1. tetragonal hafnium titanate (I-4m2, tetragonal): r²SCAN formation enthalpy -3.5 eV per atom [measured: HfTiO4 (orthorhombic alpha-PbO2 type, disordered, Pbcn): formation enthalpy = -2034 kJ/mol (powder, 298 K, oxide-melt solution calorimetry with tabulated oxide enthalpies)]
2. trigonal CaMg2As2 (P-3m1, trigonal): r²SCAN formation enthalpy -1.1 eV per atom
3. orthorhombic TmCuB5O10 (Ibam, orthorhombic): r²SCAN formation enthalpy -2.6 eV per atom
4. Sc2GeSe (R-3m): r²SCAN formation enthalpy -1.4 eV per atom
5. triclinic BiMgO(AsO4) (P-1, triclinic): r²SCAN formation enthalpy -1.9 eV per atom
6. monoclinic Ba5Bi2O2 (C2/m, monoclinic): r2SCAN+rVV10 formation enthalpy -1.9 eV per atom
7. monoclinic SrCaMnTiO6 (P21, monoclinic): r2SCAN+U formation enthalpy -3.0 eV per atom
8. Rb2Zn3O4 (C2/c): r²SCAN formation enthalpy -1.6 eV per atom
9. Ca2NCl (R-3m): r²SCAN formation enthalpy -1.8 eV per atom
10. P2TeO7 (P-1): r²SCAN formation enthalpy -1.9 eV per atom [measured: P2TeO7 (phase not stated): formation enthalpy = -1925.9 kJ/mol (298 K)]
11. Yb4As2O (I4/mmm): r²SCAN formation enthalpy -1.9 eV per atom
12. Sc3AsTe3 (P21/m): r2SCAN+rVV10 formation enthalpy -1.4 eV per atom
13. cubic TaIr7 (Fm-3m, cubic): r²SCAN formation enthalpy -0.3 eV per atom
14. orthorhombic La5Y3O12 (I212121, orthorhombic): r²SCAN formation enthalpy -3.7 eV per atom
15. LaBiV2O8 (I-4m2): r²SCAN formation enthalpy -2.7 eV per atom
16. γ-BaAlF5 (P21): r²SCAN formation enthalpy -4.1 eV per atom
17. CeSF (P4/nmm): r²SCAN formation enthalpy -3.4 eV per atom
18. Hg2SO4 (P2/c): r2SCAN+rVV10 formation enthalpy -1.1 eV per atom [measured: formation enthalpy = -740 kJ/mol (298.15 K, CODATA evaluation of measurements)]
19. triclinic LaCuW2O8 (P-1, triclinic): r²SCAN formation enthalpy -2.5 eV per atom
20. tetragonal InAsS4 (I-4, tetragonal): r2SCAN+rVV10 formation enthalpy -0.3 eV per atom
21. cubic CaNi7O12 (Im-3, cubic): r2SCAN+U formation enthalpy -1.1 eV per atom
22. δ′-Ti2N (I41/amd): r²SCAN formation enthalpy -1.4 eV per atom [measured: Ti2N (P42/mnm): formation enthalpy = -397.4 kJ/mol (handbook value quoted as experimental)]
23. trigonal Pd3V2S8 (P-3m1, trigonal): r2SCAN+rVV10 formation enthalpy -0.7 eV per atom
24. triclinic cobalt pyroborate (P-1, triclinic): r2SCAN+U formation enthalpy -2.1 eV per atom
25. orthorhombic La3FeO7 (Cmcm, orthorhombic): r2SCAN+U formation enthalpy -3.0 eV per atom
26. hexagonal CuRhO2 (P63/mmc, hexagonal): r²SCAN formation enthalpy -0.8 eV per atom
27. rhombohedral Cd4ZnO5 (R3m, rhombohedral): r²SCAN formation enthalpy -1.2 eV per atom
28. fresnoite-type (NH4)2V3O8: r2SCAN+U+rVV10 formation enthalpy -1.5 eV per atom
29. orthorhombic DyRu2SiC (Cmcm, orthorhombic): r²SCAN formation enthalpy -0.7 eV per atom
30. monoclinic La(SeO4)F (C2/m, monoclinic): r²SCAN formation enthalpy -2.3 eV per atom
31. triclinic arsenic oxytrifluoride (P1, triclinic): r2SCAN+rVV10 formation enthalpy -2.0 eV per atom
32. rhombohedral zinc(II) oxide (R3m, rhombohedral): r²SCAN formation enthalpy -1.6 eV per atom [measured: ZnO (hexagonal, P63mc): formation enthalpy = -348 kJ/mol (293 K)]